- C2H16B9N (P21, #4): r2SCAN+rVV10 calculated band gap 3.84 eV
- Rh7Mg (Fm-3m, #225): r2SCAN calculated band gap 0.00 eV
- lanthanum borate (R3m, #160): r2SCAN calculated band gap 4.40 eV
- low-temperature chromium triiodide: HSE06 calculated band gap 1.81 eV [experimental value: CrI3 (R-3): optical gap 1.5 eV (film, 1 layer, differential reflectance)]